Computed values

In experiments on unstrained SnF2 (P212121), the volume is 18.11 Å³/atom (diffraction).
Q: What does PET-OMat-S (machine-learned potential) give for SnF<sub>2</sub> (P4<sub>1</sub>2<sub>1</sub>2, #92) (ε_[100] = -1.6%, uniaxial)?
A: The volume is 19.3 Å³ per atom.

Task: estimate the revPBE result for Na<sub>2</sub>SiO<sub>3</sub> (Cmc2<sub>1</sub>, #36) (biaxially strained by +2.4% in the (010) plane).
Answer: mean electron effective mass 0.48 electron masses

Q: What does rev-vdW-DF2 give for SrPbBr<sub>4</sub> (P4/nmm, #129) (at 2 gigapascals)?
A: The volume is 29.1 Å³ per atom.

Q: What does SevenNet-l3i5 (machine-learned potential) give for Zn<sub>4</sub>WO<sub>7</sub> (F-43m, #216) (biaxially strained by -1% in the (111) plane)?
A: The energy relative to the unstrained cell is 1.659 meV/atom and the mean in-plane stress, positive in tension is -1.937 GPa.

Task: estimate the SevenNet-l3i5 (machine-learned potential) result for NbTaC (P3m1, #156).
Answer: lowest optical phonon at the zone centre (negative if imaginary) 148.4 cm⁻¹

Task: estimate the DFT (r2SCAN) result for Mg3Hg (Pm-3m) (on the lattice of Mg3In) (remark: doubtful).
Answer: mean Fermi velocity 10.45 10⁵ m/s

Task: estimate the DFT (r2SCAN) result for Ge2Sb2Te5 (Cm).
Answer: volume 31.8 Å³ per atom

When CoFe (Pm-3m) is measured, the saturation moment per atom is 2.42 μB (magnetization).
Task: estimate the DFT (r2SCAN) result for B2 CoFe.
Answer: net magnetic moment 2.42 μB per atom

Q: What does r²SCAN+D3(BJ) give for TaWAs<sub>2</sub>Cl<sub>2</sub> (P-6m2, #187)?
A: The calculated band gap is 0.00 eV.

Q: What does MACE-MPA-0 (machine-learned potential) give for Pb<sub>2</sub>OS (R-3m, #166)?
A: The lowest optical phonon at the zone centre (negative if imaginary) is -124.0 cm⁻¹.

Q: What does rev-vdW-DF2 give for Ge<sub>2</sub>VSbTe<sub>5</sub> (P3m1, #156) (biaxially strained by +0.8% in the (0001) plane)?
A: The strain normal to the (0001) plane is -0.743 %.

Q: What does DFT (PBEsol) give for InAlO<sub>3</sub> (R3c, #161) (biaxially strained by +0.75% in the (0001) plane) (remark: without LO-TO splitting)?
A: The highest zone-center phonon frequency is 666 cm⁻¹.

Task: estimate the DFT (PBEsol) result for a sheet of Cr2F3Cl3 (+2.4% uniaxial strain in its plane, at right angles to a shortest lattice vector, other dimensions held) (remark: doubtful).
Answer: ionization potential 6.24 eV

Task: estimate the hybrid DFT (HSE06) result for a two-dimensional structure of Bi1 Ge1 Sb1 Te4 (remark: doubtful).
Answer: electron affinity 4.13 eV

Task: estimate the DFT (LDA) result for LiBe2SiGe (P4/nmm).
Answer: volume 13.5 Å³ per atom

Task: estimate the vdW-DF-cx result for TaHf3Si3Ge (Pm) (on the lattice of TaTi3Si3Ge).
Answer: density of states within about 0.2 eV of the Fermi level 0.449 states/eV per atom